DFT results

compound, symmetry, system, functional, remark, result, measured
AlCuNi₂, "P4/mmm, no. 123", -, r²SCAN, without LO-TO splitting, highest optical phonon frequency at Γ 332 cm^-1, -
Bi₂Sb₄SeTe₈, "Cm, no. 8", -, HSE06+D3, -, shortest Sb–X distance (X in the first shell) 2.719 Å; distance from Sb to its farthest first-shell neighbor 3.208 Å, -
VNbTi₂O₈, "Pmmm, no. 47", -, GGA-PBEsol, -, computed band gap 0.00 eV, -
Hg₂MgS₃, "Cc, no. 9", -, TASK, -, strong optical absorption onset E_onset at 10 μm⁻¹ 2.911 eV; power reflection coefficient at 589 nm 19.62 %; refractive index at 589 nm 2.554; k at 589 nm 0.282; refractive index at 193 nm 1.809; k at 193 nm 0.307, -
Fe₂UGe₂, "I4/mmm, no. 139", +2% uniaxial strain along [001], GGA-PBEsol, -, mean atomic volume 15.2 Å^3/atom, -
Pt2HfGe2, I4/mmm, -, MS0, -, ΔHf -0.49 eV atom⁻¹, -
Ru₃YB₂, "P6/mmm, no. 191", -, r2SCAN+SOC, -, electronic density of states near the Fermi level (within about 0.2 eV) 0.603 states/eV per atom, -
CsIO₃, "R3m, no. 160", -, PET-OMat-S (machine-learned potential), -, lowest zone-center optical phonon frequency (negative if imaginary) 65.87 cm^-1, -
Mo₃V, "Fm-3m, no. 225", -, SevenNet-0 (machine-learned potential), -, arithmetic mean of the Voigt and Reuss shear moduli 22.45 GPa; Young's modulus E in the Hill approximation 65.45 GPa; single-crystal elastic constant C11 329.8 GPa; single-crystal elastic constant C12 220.7 GPa; single-crystal elastic constant C44 11.16 GPa; Hill-averaged Poisson ratio 0.458, -
NiAs-type AlP, -, -1.5% biaxial strain in the (11-20) plane, GFN1-xTB (tight binding), -, strain-induced change in total energy 3.216 meV atom⁻¹; mean in-plane stress σ∥ (positive = tensile) -1.987 GPa, -
CaBa₂SeO₆, "Fm-3m, no. 225", -, r²SCAN, -, compression modulus 124 GPa, -
GaNiCo₂, "P4/mmm, no. 123", -, DFT-LDA, -, ΔHf -0.17 eV atom⁻¹, -
VTiMnTe₄, "Cm, no. 8", -, r²SCAN, not the ground state; doubtful: it includes the strain energy of another functional's geometry, ΔHf -0.55 eV atom⁻¹, -
CuS, "C2/m, no. 12", -, r²SCAN, -, mean atomic volume 15.6 Å^3/atom, CuS (P63/mmc): volume 17.01 Å³/atom (diffraction)
InAl5P6, C222, -2.25% biaxial strain in the (001) plane, r²SCAN, -, me* 0.34 m_e, -
Cr3Te4, R-3, -, rSCAN, doubtful: it includes the strain energy of another functional's geometry, ΔHf -0.07 eV atom⁻¹, -